First-principles data

With HSE06 hybrid DFT, we obtain for RbNaTiGeO₅ (Aem2, No. 39) a calculated bandgap of 4.8 eV. Calculations on YO(OH) (P2₁/m, No. 11) with HSE06 hybrid DFT yield a calculated bandgap of 5.8 eV. With r2SCAN meta-GGA, we obtain for Ti₈Al₂₃ (P-4m2, No. 115) (ISPIN = 1) a calculated bandgap of 0.0 eV. With HSE06 hybrid DFT, we obtain for ordered W₀.₅Mo₀.₅S₂ (Pmma, No. 51) a calculated bandgap of 1.4 eV. As measured, W0.5Mo0.5S2 (alloy, P63/mmc) has a band gap of 1.4 eV (photoluminescence at ambient conditions). With HSE06 hybrid DFT, we obtain for Gd₇Ti₅O₂₀ (Pmc2₁, No. 26) a calculated bandgap of 2.6 eV. Calculations on Th(CN₂)₂ (R-3, No. 148) with HSE06 hybrid DFT yield a calculated bandgap of 4.6 eV. With HSE06 hybrid DFT, we obtain for Li₃₁MnO₈SCl₁₅ (P4mm, No. 99) a calculated bandgap of 4.6 eV. With r²SCAN+rVV10, we obtain for GaAl₆Sb₇ (R3, No. 146) a calculated bandgap of 1.4 eV. Calculations on Li2HgSiO4 (Pmn21) with DD-RSH-CAM with spin-orbit coupling yield a calculated bandgap of 4.6 eV. With HSE06 hybrid DFT, we obtain for Sr3GeO (P63/mmc) a calculated bandgap of 1.4 eV. With HSE06 hybrid DFT, we obtain for Ga2O3 (P63/mmc) a calculated bandgap of 3.9 eV. Experiment gives Ga2O3 (C2/m) a band gap of 4.9 eV (direct). Calculations on ordered Sr₈AuZr₁.₅Ti₅.₅O₂₄ (P1, No. 1) with r²SCANh yield a calculated bandgap of 1.5 eV. Calculations on K2PbI4 (Pbam) with HSEsol yield a calculated bandgap of 3.4 eV. With HSE06 hybrid DFT, we obtain for TeSO₅ (P-1, No. 2) a calculated bandgap of 5.0 eV. With HSE06 hybrid DFT, we obtain for Rb₂NaRuBr₆ (C2/m, No. 12) a calculated bandgap of 2.1 eV. Calculations on ordered Mg₀.₇₅Hg₀.₂₅Se (P-43m, No. 215) with HSE06 hybrid DFT yield a calculated bandgap of 2.3 eV.